Calculations on Na3BiSc2Se6 (C2/m, no. 12) with DFT (r2SCAN) yield a Bi 6s orbital occupancy per atom of 2.0, a DOS-weighted average of E − E_VBM over occupied Bi 6s states of -9.82 eV, a Bi 6p orbital occupancy per atom of 2.2, a Sc 3d orbital occupancy per atom of 1.6, a Se 4p orbital occupancy per atom of 4.9 and a DOS-weighted average of E − E_VBM over occupied Se 4p states of -1.85 eV.

Experimentally, K2GeF6 (P-3m1) has a volume of 14.13 Å³/atom (diffraction). With DFT (r2SCAN), we obtain for K2GeF6 (P63mc) an average volume per atom of 14.5 Å^3/atom.

With DFT (r2SCAN), we obtain for ErNiAl2 (Cmcm, no. 63) a colour parameter L* of 78, a CIELAB a* of 1, a CIE b* of 1 and a metric chroma C*_ab of 1.

With hybrid DFT (HSE06), we obtain for MgSiF6·6H2O (P2_1/c, no. 14) a computed smallest direct gap of 7.95 eV and a computed E_g (with SOC) of 7.95 eV.